Within r2SCAN, the (110) surface of Pt4Ni5 (space group C2/m) (13.3 Å film) is found to have a work function of 4.9 eV.

Within HSE06, the RbHgBr3(001) surface (space group C2/m) (slab thickness = 10.2 Å) is found to have a γ_surf of 0.1 J m⁻².

Within PBEsol, the ordered In0.8Ga0.2Te0.6Se0.4(010) surface (space group R3m) (slab thickness = 4.2 Å) is found to have a mean NN distance of 2.778 Å, a vertical distance between the film's topmost and bottommost nuclei of 2.857 Å and a shortest interatomic distance d_min of 2.630 Å.

Ti7Co6 (space group R-3m) was studied in PBEsol, where its average volume per atom equals 13 Å³/atom.

Within PET-MAD-S 1.6 (machine-learned potential), the YSc2CuAl3Ge2(010) surface (space group Amm2) (slab thickness = 11.8 Å) is found to have a γ_surf of 1.3 J m⁻².

In3AlAs4 (space group Fmm2) was studied in r2SCAN, where its m_h* (harmonic average over directions) equals 0.115 m_0.

Within HSE06, a (10-10) slab of ZrNi2Si (thickness: approx. 10 Å, indexing: ordered cell, substitution: Pd for outermost Ni) is found to have a calculated electronic band gap of 0.0 eV.

Within r²SCAN+D3(BJ)-ATM, zinc-site copper in orthorhombic ZnGeN2 (space group Pna2_1) (1-in-8 replacement) (remark: doubtful: it includes the strain energy of another functional's geometry) is found to have a substitution energy of 2.3 eV.

IrNiCu2Ag3 (space group Cm) was studied in vdW-DF-C09, where its calculated electronic band gap equals 0.0 eV.

the Zr2Pd2AlSb(110) surface (space group I-42d) (slab thickness = 11.0 Å) was studied in HSE06 (remark: doubtful: it includes the strain energy of another functional's geometry), where its γ_surf equals 1.8 J m⁻².

Within MACE-MPA-0 (machine-learned potential), YScTaNbO8 (space group P2) is found to have a bulk modulus B_0 of 137 GPa.

Within HSE06, a neutral lanthanum-on-palladium antisite (site 3 of 3) in Ca3La3Pd4 (space group C2) (30-site supercell) is found to have a DOS within ~0.4 eV of E_F of 0.643 states/eV per atom.

Within r2SCAN, PdPtGe (space group P31m) is found to have an a-axis lattice constant of 6.587 Å and a c-axis length of 3.682 Å.

Within HSE06, PdNiSb (space group F-43m) is found to have a DOS within ~0.4 eV of E_F of 0.456 states/eV per atom.

A neutral silver-on-yttrium antisite (site 2 of 2) in Y3Pd12Ag (space group P4/mmm) (32-site supercell) was studied in MS-B86bl, where its DOS within ~0.4 eV of E_F equals 0.778 states/eV per atom.

the Rb2PdO2(010) surface (space group Cmc2_1) (slab thickness = 16.8 Å) was studied in PBEsol, where its γ_surf equals 0.6 J m⁻².

Yttrium-site lanthanum (20-fold site) in YCuAl2 (space group C2/m) (1-in-9 replacement) was studied in r²SCAN+SOC, where its DOS within ~0.4 eV of E_F equals 0.495 states/eV per atom.

Tl2InWO3F3 (space group R3) was studied in HSE06, where its ΔH_f equals -1.9 eV/atom.

The (10-10) surface of CaNi2 (space group P63/mmc) (8.6 Å film) was studied in HSE06, where its calculated electronic band gap equals 0.0 eV. In experiments on bulk CaNi2 (Fd-3m), the band gap is 0 eV (a metal, no gap).

Within PBEsol, Nb5MoSn2 (space group P-4m2) is found to have a ΔH_f of -0.2 eV/atom.

Within MACE-MPA-0+D3(BJ) (machine-learned potential), sulfur-site phosphorus (site 1 of 2) in ordered Hf0.75Zr0.25S0.5Se1.5 (space group P3m1) (1-in-8 replacement) is found to have a substitution energy of 2.2 eV.

CsTlCl2 (space group R3m) was studied in r2SCAN, where its arithmetic mean of the Voigt and Reuss shear moduli equals 6.05 GPa, its Hill-averaged Young's modulus equals 16.31 GPa, its elastic constant C11 equals 22.08 GPa and its elastic constant C12 equals 14.35 GPa.

Within HSE06, ZnGa2SiAs4 (space group I-42m) is found to have a ΔH_f of -0.4 eV/atom.

Titanium-site gold in L12 TiPt3 (space group Pm-3m) (1-in-8 replacement) was studied in LDA (remark: doubtful), where its DOS within ~0.4 eV of E_F equals 0.487 states/eV per atom.

La4Pt3Pb (space group Pmm2) was studied in PBEsol, where its average volume per atom equals 26 Å³/atom.

Within LDA, Nb6MoCr (space group I4/mmm) is found to have a DOS within ~0.2 eV of E_F of 1.049 states/eV per atom.

Germanium-site aluminum in FeB-type ZrGe (1-in-16 replacement) was studied in r2SCAN, where its DOS within ~0.4 eV of E_F equals 0.322 states/eV per atom.

Within PBEsol, a (11-20) slab of RbCrVCl6 (~9 Å thick, outermost Cl replaced by Br) is found to have a magnetic moment per atom of 0.7 μB per atom.

Scandium-site lutetium in ScTi3 (space group P6_3/mmc) (1-in-6 replacement) was studied in WC (remark: doubtful: it includes the strain energy of another functional's geometry), where its substitution energy equals 0.2 eV.

A neutral Ni vacancy (site 2 of 3) in CoNi3CuAl5 (space group P4mm) (40-atom cell) was studied in r2SCAN, where its average outward movement of the atoms coordinating the defect site equals -0.062 Å and its maximum host-atom displacement equals 0.068 Å.

Ni2AgZnF8 (space group Cmmm) was studied in PBEsol (remark: not the ground state), where its DOS within ~0.4 eV of E_F equals 0.704 states/eV per atom, its spin polarisation of the electronic states near the Fermi level equals -37.89 % and its largest on-site spin moment equals 1.657 Bohr magnetons.

Within HISS, Hf6CuZn5 (space group C2/m) is found to have a DOS within ~0.4 eV of E_F of 0.434 states/eV per atom.